DFT results

[DFT (LDA)] MgHgSe2 (I-42d, #122): calculated band gap Eg = 0.62 eV
[DFT-HSE06] BaCu2SiSe4 (I222, #23), [100] axis strained uniaxially by +1.6%: calculated band gap Eg = 1.71 eV [experiment: unstrained BaCu2SiSe4 (P3221): band gap = 2.62 eV (powder)]
[SCAN+rVV10] Ti8CoPd3 (P4/mmm, #123): calculated band gap Eg = 0.00 eV
[DFT-PBEsol] MnNi5Pd2 (I4/mmm, #139), cell parameters taken from MnNi5Cu2: calculated band gap Eg = 0.00 eV
[r2SCANh] RbAg2AuS2 (C2/c, #15): calculated band gap Eg = 2.74 eV
[DFT-HSE06] CsKInBi (R3m), at 1 GPa: calculated band gap Eg = 0.70 eV
[DFT-HSE06] SbSe (P-3m1, #164), cell parameters taken from SbTe: calculated band gap Eg = 0.00 eV
[DFT-r2SCAN] C6H6Cl6FeO9Ru2 (P-1, #2), pressurized to 0.5 GPa: calculated band gap Eg = 1.21 eV
[DFT-HSE06] Cu2CdSnTe4 (I-42m, #121): calculated band gap Eg = 0.67 eV
[r2SCAN0] C2N2Se (Pbca), on the lattice of C2N2S: calculated band gap Eg = 5.47 eV
[DFT-r2SCAN] Ga3Al2P4Sb (Cm, #8): calculated band gap Eg = 1.09 eV
[r2SCAN+rVV10] Ta3Pt (Cmmm, #65), pressurized to 8 GPa: calculated band gap Eg = 0.00 eV [experiment: Ta3Pt (A15, Pm-3n) at ambient pressure: band gap = 0 eV (a metal, no gap)]
[HISS] MgZrF6 (P4/mmm), P4/mmm order with 67% unlike pairs: calculated band gap Eg = 7.74 eV
[vdW-DF] Rh2Pt3 (R-3m): calculated band gap Eg = 0.00 eV
[DFT-HSE06] anti-ReO3 cuprous nitride: calculated band gap Eg = 0.91 eV [experiment: band gap = 1.75 eV]
[DFT-HSE06] Zn3Hg2S4Te (Imm2, #44): calculated band gap Eg = 0.71 eV
[optB86b-vdW] ZrRu3N4 (Cmmm, #65), pressurized to 6 GPa: calculated band gap Eg = 0.00 eV
[DFT-HSE06] CoRh6Pt (P4/mmm, #123): calculated band gap Eg = 0.00 eV
[DFT-PBEsol] Fe2Pt5Zn (I4/mmm): calculated band gap Eg = 0.00 eV
[WC] Nb3Ru5Ni4 (Pmmm, #47), (100) biaxial strain, ε∥ = -3%, ε⊥ = 0: calculated band gap Eg = 0.00 eV
[TASK] In4Al2NAs5 (P3m1, #156), pressurized to 4.5 GPa (remark: doubtful: so small a gap may close between the k-points): calculated band gap Eg = 0.07 eV
[HISS] CrB-type manganese monoboride, (010) plane strained biaxially by +1.6%: calculated band gap Eg = 0.00 eV [experiment: unstrained MnB (Pnma): band gap = 0 eV (a metal, no gap)]
[r2SCAN+D3(BJ)+SOC] Hf2Ge (I4/mcm, #140), [110] axis strained uniaxially by -3%: calculated band gap Eg = 0.00 eV [experiment: unstrained Hf2Ge (I4/mcm): band gap = 0 eV (metallic, no gap)]
[DD-RSH-CAM] SiAs2O7 (P6_3/m, #176): calculated band gap Eg = 7.73 eV